Crystal, Symmetry, Case, Functional, Result, measured
4H-ZnS, P63mc, started as P63mc, Stillinger-Weber (force field), average volume per atom 19.7 Å^3/atom, "volume = 19.81 Å³/atom (4-layer polytype, diffraction)"
monoclinic Ta4WC5, "C2/m, monoclinic", -, PBEsol, mass density 14.86 g cm⁻³; mean NN distance 2.196 Å; unit cell dimension a 10.38 Å; unit cell dimension b 3.124 Å; lattice parameter c 7.667 Å; cell angle beta (conventional cell) 119.5 °, -